DFT results

PET-OMAD-S (machine-learned potential) predicts that PdIn2Si2 (P-3m1) has a C44 of 11.15 GPa, a ν_H of 0.398, an aggregate compressional wave velocity V_P of 3.687 km/s, an aggregate shear-wave velocity V_S of 1.516 km/s and a Θ_D (elastic) of 187.9 K.
PBE+D3(BJ) predicts that In2Ga3AlAs6 (Cm) (+1.5% isotropic strain within the (001) plane) has a calculated electronic band gap of 0.17 eV.
GGA-PBE predicts that WTiO4 (Cmmm) (+1% isotropic strain within the (010) plane) has a Fermi-level density of states of 0.659 states/eV per atom, an elastic strain energy of 4.047 meV atom⁻¹ and a mean in-plane stress σ_∥ (positive = tensile) of 5.688 GPa.
PET-OMat-S (machine-learned potential) predicts that WCr7N8 (P3m1) (remark: without LO-TO splitting) has a highest phonon wavenumber at q = 0 (without LO–TO splitting) of 711 1/cm.
LAK predicts that Pb2ZnO3 (C2/m) (remark: doubtful) has a reciprocal of the direction-averaged inverse hole effective mass of 1.202 m₀.
RPBE predicts that a nanosheet of MoWS4 has a calculated smallest direct gap of 1.652 eV.
PBE+D3(BJ) predicts that Ga4SeS3 (P3m1) (+1.5% biaxial strain in the (0001) plane, other dimensions held) has a reciprocal of the direction-averaged inverse hole effective mass of 0.334 m₀ and a mean in-plane stress σ_∥ (positive = tensile) of 1.854 GPa.
GGA-PBE gives a nanosheet of HfTaSe4 (uniaxial ΔL/L_0 = +1% along the in-plane direction orthogonal to a shortest lattice vector) a N(E) within ~0.2 eV of E_F of 0.373 states/eV per atom, an elastic strain energy of 0.847 meV atom⁻¹ and a uniaxial stress (tension positive) of 0.720 N/m.
PET-MAD-S 1.6 (machine-learned potential) gives a nanosheet of WSe2 (tungsten diselenide) a min. optical phonon freq. at Γ (imag. as negative) of 158.7 1/cm.
Measurements on unstrained BaTiO3 (Pm-3m) find a band gap of 3.41 eV (thermal gap from high-temperature equilibrium conductivity (above 600 C), conductivity minimum vs PO2). LAK gives cubic BaTiO3 (Pm-3m) (+2% biaxial strain in the (001) plane) a calculated electronic band gap of 2.12 eV.
SCAN predicts that Pb2SbTaO6 (P4/mmm) (remark: doubtful: it includes the strain energy of another functional's geometry) has an E_form of -1.71 eV per atom.
When CsOs2O6 (β-pyrochlore, Fd-3m) at ambient pressure is measured, the band gap is 0 eV (a metal, no gap). GGA-PBE gives beta-pyrochlore CsOs2O6 (at 12 GPa) a calculated electronic band gap of 0.00 eV.
MACE-MPA-0 (machine-learned potential) predicts that TiCoCuAl (P4mm) (remark: doubtful: it relaxed to a cell whose proportions differ from the given one's by over 8%) has a volume per atom of 13.1 Å³ per atom.
GGA-PBE gives WMoN2 (P-3m1) ([0001], [1-100] shear strain component = +0.75%) a mean distance to the closest neighbouring atom of 2.179 Å, a shortest W–neighbor distance in the first coordination shell of 2.175 Å and a longest W–neighbour distance in the first coordination sphere of 2.187 Å.
GGA-PBEsol predicts that CoNi2Si6 (I4/mmm) (+2% uniaxial strain parallel to [100]) has a N(E) within ~0.2 eV of E_F of 0.176 states/eV per atom.
TPSS gives InGaN2 (P4/mmm) (at 10 GPa) a volume per atom of 10.9 Å³ per atom.
Experiment gives unstrained BAs (F-43m) a volume of 13.63 Å³/atom (diffraction). GFN1-xTB (tight binding) predicts that cubic boron arsenide (-0.5% isotropic strain within the (001) plane) has a volume per atom of 13.0 Å³ per atom.
PET-OMat-S (machine-learned potential) gives LaRu2P2 (I4/mmm) a volume per atom of 17.8 Å³ per atom.
GGA-PBE gives Fe7Pd (Cmmm) (uniaxially strained by +2% along [100], zero transverse strain) a N(E) within ~0.2 eV of E_F of 0.933 states/eV per atom, a degree of spin polarisation around E_F of -6.76 %, a maximum local spin moment of 2.719 μB, an elastic strain energy of 2.390 meV atom⁻¹ and an axial stress under uniaxial loading (tensile positive) of 3.148 GPa.
GGA-PBE gives GaAl4 (I4/mmm) an E_form of 0.01 eV per atom.
r²SCAN predicts that InGaNSb (P3m1) (at the lattice parameters of InAlNSb) (remark: doubtful) has a Fermi-surface average of v_F of 4.359 10⁵ m/s.
r²SCAN gives NbRuCoAl (P4mm) (+2% uniaxial strain parallel to [001]) a N(E) within ~0.2 eV of E_F of 0.763 states/eV per atom, a Fermi-surface average of v_F of 2.840 10⁵ m/s, an elastic strain energy of 4.846 meV atom⁻¹ and an axial stress under uniaxial loading (tensile positive) of 5.223 GPa.
GGA-PBEsol predicts that In3GaP4 (Amm2) (+0.75% isotropic strain within the (001) plane) has a longest Ga–neighbour distance in the first coordination sphere of 2.442 Å and a strain component in the direction normal to (001) of -0.805 %.
When LiBr (Fm-3m) is measured, the optical gap is 7.2 eV (lowest absorption peak). GW (G0W0@PBE) gives rock salt lithium bromide (Fm-3m) a calculated smallest direct gap of 7.382 eV.